Computed values

* 3R-CaSi2 (R-3m), (10-11) surface, 9.7 Å film: r²SCAN E_vac − E_F 4.00 eV
* anatase TiO2 (I41/amd): PBE mean atomic volume 11.7 A^3/atom [experiment: volume 11.37 Å³/atom (298 K, diffraction)]
* trigonal HfSiC2 (P3m1, #156), (11-20) face, 10.1 Å slab: PW91 (remark: doubtful: it includes the strain energy of another functional's geometry) surface energy σ 1.24 J m⁻²
* cubic Si4Ge3C (P-43m, #215): LDA density of states N(E) averaged over approximately E_F ± 0.4 eV 0.099 states/eV per atom
* WMoN2 (Pmm2), neutral N vacancy (next to 2 Mo and 4 W), 32-atom cell: LDA density of states N(E) averaged over approximately E_F ± 0.4 eV 0.446 states/eV per atom
* orthorhombic Sr4HfZrTi2O12 (Pmm2, #25): PBEsol mean atomic volume 13.1 A^3/atom
* trigonal In3GaSe4 (P3m1, #156), neutral hydrogen interstitial, cell size N_atoms = 32: PBE+D3(BJ) largest displacement of a host atom 0.330 Å
* orthorhombic Mg2SnSe3 (Immm, #71): PBEsol calculated largest eigenvalue gap in the neighborhood of the Fermi level 0.658 eV, calculated HOMO-LUMO energy gap ΔE_HL 0.658 eV
* monoclinic Sn2GeSi5 (Cm, #8): PBEsol lattice constant a 8.072 Å, cell parameter along the b axis 8.130 Å, c lattice constant 5.738 Å, mass density 3.972 g/cm^3, average nearest-neighbor distance 2.441 Å, average distance from Ge to its 4 nearest neighbors 2.477 Å
* orthorhombic Al2SiO5 (Cmcm, #63), (001) face, 13.6 Å slab: PBEsol E_vac − E_VBM 7.89 eV
* trigonal Hg3Zn3STe5 (P3m1, #156): r²SCAN calculated HOMO-LUMO energy gap ΔE_HL 0.000 eV
* orthorhombic Co3Pd (Imm2, #44), (100) face, 5.1 Å slab: PBEsol E_vac − E_F 4.54 eV